DFT results

tetragonal Zr-Mn compound Zr<sub>4</sub>Mn [#87], (101)-oriented surface, 8.9 Å slab by GGA-PBEsol → theoretical energy band gap 0.00 eV
tetragonal Mg-Hf-Pd compound Mg<sub>3</sub>HfPd<sub>4</sub> [#123], (110)-oriented surface, 9.2 Å slab by GGA-PBEsol → theoretical energy band gap 0.00 eV
tetragonal LaZnRhGe<sub>2</sub> (lanthanum zinc rhodium germanide) [#119] by r2SCAN+SOC → theoretical energy band gap 0.00 eV
PdCu3 [P63/mmc], (0001) surface, 8.4 Å film by r2SCAN+D3(BJ) → theoretical energy band gap 0.00 eV; vs expt.: bulk PdCu3 (Fm-3m): band gap = 0 eV (a metal, no gap)
tetragonal NdSeF [#129] by HISS → theoretical energy band gap 1.96 eV
hexagonal Ce-Ni-Zn compound CeNiZn [#189], (10-10)-oriented surface, 5.9 Å slab by GGA-PBEsol → theoretical energy band gap 0.00 eV
monoclinic La<sub>6</sub>GeSe<sub>5</sub> [#12], (010)-oriented surface, 19.3 Å slab by SOGGA → theoretical energy band gap 0.00 eV
monoclinic HfIn<sub>2</sub>Cl<sub>2</sub>Br<sub>4</sub> [#12], (110)-oriented surface, 11.7 Å slab by LDA → theoretical energy band gap 2.61 eV
cubic Zr-Co-Ni-Sn compound ZrCoNiSn [#216], (110)-oriented surface, 4.4 Å slab by HSE → theoretical energy band gap 0.00 eV
monoclinic Na<sub>2</sub>YInSe<sub>4</sub> (sodium yttrium indium selenide) [#10] by DD-r2SCANH → theoretical energy band gap 1.90 eV
Lu2Sc2InN5 [C2] by r²SCAN → theoretical energy band gap 1.15 eV
orthorhombic TlTaSe<sub>3</sub> (thallium tantalum selenide) [#62] by HSE → theoretical energy band gap 0.90 eV
Mg2ScCu [I4/mmm], (100) surface, 4.5 Å film by HSE → theoretical energy band gap 0.00 eV
orthorhombic Mn<sub>2</sub>Pt<sub>5</sub>NiLa<sub>4</sub>Si<sub>8</sub> [#42] by HSE → theoretical energy band gap 0.00 eV
rhombohedral CuSc<sub>5</sub>Se<sub>2</sub>S<sub>6</sub> [#160] by B1WC → theoretical energy band gap 2.09 eV
hexagonal Ti-Co-Ga compound Ti<sub>3</sub>Co<sub>2</sub>Ga<sub>3</sub> [#189], (10-10)-oriented surface, 22.8 Å slab by r²SCAN → theoretical energy band gap 0.00 eV
tetragonal Nb-W-Mo compound Nb<sub>4</sub>WMo<sub>5</sub> [#123], (110)-oriented surface, 9.0 Å slab by HSE → theoretical energy band gap 0.00 eV
orthorhombic Au<sub>2</sub>RbPSe<sub>4</sub> [#23] by HISS → theoretical energy band gap 2.53 eV
PdCu [R-3m] by HISS → theoretical energy band gap 0.00 eV; vs expt.: PdCu (Pm-3m): band gap = 0 eV (metallic, no gap)
trigonal Co-Pd-Ni compound CoPdNi<sub>4</sub> [#156], (11-20)-oriented surface, 3.8 Å slab by HSE → theoretical energy band gap 0.00 eV
OsOCl2 [Immm], sheet, 2 layers by HSE06+D3(BJ) → theoretical energy band gap 0.00 eV
cubic Pd<sub>6</sub>Zn<sub>2</sub>B (palladium zinc boride) [#225], (111)-oriented surface, 9.1 Å slab by HSE → theoretical energy band gap 0.00 eV
tetragonal Ca<sub>2</sub>CoNiO<sub>2</sub> (calcium cobalt nickel oxide) [#121] by HISS → theoretical energy band gap 0.00 eV
triclinic CuV<sub>2</sub>F<sub>12</sub> (copper vanadium fluoride) [#2], atomically thin sheet, 1L by rVV10 → theoretical energy band gap 0.77 eV